With r²SCAN, we obtain for Hg2Pb2Te3Se in Fmm2 a density of 6.699 g/cm³, an average nearest-neighbor distance of 2.834 angstrom, a unit cell dimension a of 9.331 angstrom, a b-axis length of 9.644 angstrom, a unit cell dimension c of 14.08 angstrom and an average distance between Se and its 4 nearest neighbours of 2.840 angstrom. Calculations on AlNi6Si in P4/mmm with MS-PBEl yield a cell volume per atom of 10.7 A^3/atom. With HSE06, we obtain for Mo3V2 in R-3m a bulk modulus B_0 of 258 GPa. With r²SCAN, we obtain for K2GeCl6 in I4/m a cell volume per atom of 26.1 A^3/atom. With r2SCAN+rVV10, we obtain for SnPt6Ta in P4/mmm a cell volume per atom of 15.9 A^3/atom. With r2SCAN+D3(BJ)-ATM, we obtain for ScRbO2 in P63/mmc (at 1.5 gigapascals) a calculated band gap E_g of 4.02 eV. With PBEsol, we obtain for Al6P5As in Pmm2 (remark: doubtful) an ε_∞ (isotropic average) of 8.500, a mean κ_lat (T = 300 K) of 40.74 W/mK, a lattice thermal conductivity (κ_xx + κ_yy + κ_zz)/3 at 300 K with one isotope per element of 40.74 W/mK and a n_avg (long-wavelength limit, mean over directions) of 2.916. With r²SCAN, we obtain for MnBaAs in P4/nmm (remark: doubtful: it relaxed to a cell whose proportions differ from the given one's by over 8%) a heat of formation of -0.81 eV per atom. With PBEsol, we obtain for CaSr3S3O in Amm2 a bulk modulus B_0 of 39 GPa. With PET-MAD-S 1.6 (machine-learned potential), we obtain for Bi3Zn4Cs in P4/mmm a Voigt–Reuss–Hill shear modulus of 10.88 GPa, a Young's modulus (Voigt–Reuss–Hill average) of 28.20 GPa, a second-order elastic constant C11 of 47.75 GPa, a second-order elastic constant C12 of 7.94 GPa, a second-order elastic constant C13 of 17.37 GPa and a second-order elastic constant C33 of 28.74 GPa. With LDA, we obtain for ScSbSe3 in P21/m (-1% uniaxial strain along [100]) a cell volume per atom of 24.9 A^3/atom. Calculations on chalcopyrite CuBS2 (-0.5% uniaxial strain parallel to [110]) with HSE06 yield a calculated min. direct gap of 2.808 eV. Measurements on unstrained CuBS2 (I-42d) find a band gap of 3.61 eV (powder, UV-Vis diffuse reflectance). With HSE06, we obtain for Sr2NaKBr6 in R3 a unit cell dimension a of 7.849 angstrom, a unit cell dimension c of 20.85 angstrom, a density of 3.209 g/cm³ and an average nearest-neighbor distance of 3.056 angstrom. Calculations on CaSrPBr in R3m with PET-MAD-S 1.6+D3(BJ) (machine-learned potential) yield a bulk modulus B_0 of 36 GPa. Calculations on AlTaO4 in I41md with MACE-MPA-0 (machine-learned potential) yield a cell volume per atom of 10.6 A^3/atom. As measured, AlTaO4 (C2/m) has a volume of 11.73 Å³/atom (diffraction). Calculations on GaAl2Cu6Mg3 in C2/m with r²SCAN yield a cell volume per atom of 13.8 A^3/atom. Calculations on ZnMg3O4 in P-6m2 (ε_biax = -0.75% in the (0001) plane) with HSE06 yield a calculated band gap E_g of 4.09 eV. Calculations on PtSnO in P3m1 with rVV10 yield an electronic density of states near the Fermi level (within about 0.2 eV) of 0.369 states/eV per atom and a Fermi velocity averaged over the Fermi surface of 3.564 10⁵ m/s. With HSE06, we obtain for potassium hexachloroplumbate(IV) in P-3m1 a lowest optical-branch frequency at the BZ center (negative for an imaginary mode) of -48.89 1/cm. Calculations on Co2MoTa3 in Fmm2 with MS1 yield an electronic density of states near the Fermi level (within about 0.2 eV) of 0.845 states/eV per atom. With MACE-MPA-0 (machine-learned potential), we obtain for PtMo2Nb in P42/mmc a second-order elastic constant C44 of 47.03 GPa, a Voigt-Reuss-Hill Poisson ratio ν_VRH of 0.359, a v_L (polycrystal) of 5.122 km/s, a v_t (polycrystal) of 2.403 km/s and a Debye temperature from elastic wave velocities of 318.5 K. Calculations on GaAuSiSe4 in I-4 with r²SCAN yield a CBM effective mass of 0.17 mₑ. With M06-SX, we obtain for AlIn2SbAs2 in Cm a calculated band gap E_g of 0.91 eV. Calculations on Sc3S2 in R-3m (+6.75% [11-20]/[0001] shear strain) with LDA yield an electronic density of states near the Fermi level (within about 0.2 eV) of 0.929 states/eV per atom, an E_strain of 13.27 meV atom⁻¹ and a shear stress τ of 3.327 GPa.